Computed values

Within LDA, K2ZrO3 (space group #65) is found to have an enthalpy of formation of -2.73 eV per atom. Within r2SCAN, Ir2CoNi (space group #12) (+0.75% uniaxial deformation along [100]) is found to have a distance from iridium to the furthest atom in its first coordination sphere of 2.663 Å and a mean lateral strain ε_lat of -0.153 %. TaHf4VC3 (space group P3m1) was studied in PBEsol, where its DOS within ~0.2 eV of EF equals 0.935 states/eV per atom, its spin polarisation near the Fermi level equals -0.72 % and its max. atomic spin moment ms equals 0.101 Bohr magnetons. Within r2SCAN, InTlAl3Sb5 (space group #44) is found to have a harmonic average of the effective mass of holes over crystal directions of 0.101 m_e. Within HSE06, Cu2Zn4AlSi (space group #187) (using the Pt2Zn4AlSi cell parameters) is found to have a calculated bandgap of 0.00 eV. Within HSE06, NaScAg2Cl6 (space group #146) is found to have a calculated bandgap of 4.38 eV. LaMnBiO6 (space group #149) was studied in PBEsol+U (remark: not the ground state), where its atomic volume equals 13.9 A^3/atom. Within LDA, Cu3Au-type Pt3In (+1.6% isotropic strain within the (111) plane) is found to have an atomic volume of 15.8 A^3/atom. Measurements on unstrained Pt3In (Pm-3m) find a volume of 15.86 Å³/atom (diffraction). Within PET-OMat-S (machine-learned potential), Ti2TaWC4 (space group P2/m) is found to have an enthalpy of formation of -0.64 eV per atom. Within r2SCAN+D3(BJ), ordered Cu2Sn0.5Si0.5S3 (space group #8) (-3.6% isotropic strain within the (001) plane) is found to have an atomic volume of 17.5 A^3/atom. TiSnS4 (space group #82) was studied in r2SCAN, where its atomic volume equals 26.9 A^3/atom. Within MACE-MPA-0 (machine-learned potential), In2S3 (space group R-3c) is found to have a lowest zone-center optical phonon frequency (negative if imaginary) of 57.40 1/cm. Pd2AuAgSn (space group #156) was studied in MACE-MPA-0 (machine-learned potential) (remark: without LO-TO splitting), where its top zone-centre optical mode equals 172 1/cm. Within PET-MAD-S 1.6+D3(BJ) (machine-learned potential), Hg2AsI2 (space group #2) (at p = 8 GPa) is found to have an atomic volume of 26.8 A^3/atom. Within r2SCAN+D3(BJ), Zr2S4Br3Cl (space group P1) is found to have an atomic volume of 25.8 A^3/atom. Within HISS+SOC, La2AuGe (space group Fm-3m) is found to have a DOS within ~0.2 eV of EF of 0.957 states/eV per atom and a Fermi-surface average of vF of 2.731 10⁵ m/s. Within HSE06, ZrPt2Ge3 (space group #6) is found to have an atomic volume of 19.0 A^3/atom. Within SevenNet-0 (machine-learned potential), ScTiP2 (space group #123) is found to have an enthalpy of formation of -1.32 eV per atom. Within r2SCAN+D3(BJ)-ATM, SrCaHgF6 (space group Imm2) is found to have a mean clamped-ion dielectric constant of 2.513 and a mean long-wavelength refractive index of 1.585. In2GaN2As (space group #156) was studied in PET-OMAD-S (machine-learned potential), where its lowest zone-center optical phonon frequency (negative if imaginary) equals 39.56 1/cm. Within OFR2, MgP4O8 (space group #2) is found to have a calculated bandgap of 0.85 eV. Within HSE06, BaAuInGa2 (space group #44) (using the BaZnInGa2 cell parameters) is found to have a calculated bandgap of 0.00 eV. Within r2SCAN, ordered Mg0.2Zn0.8Se (space group #160) is found to have a harmonic average of the effective mass of holes over crystal directions of 0.347 m_e. Within r2SCAN, ordered Sc0.5Al0.5N (space group #141) (at p = 4 GPa) is found to have a lowest zone-center optical phonon frequency (negative if imaginary) of 131.4 1/cm.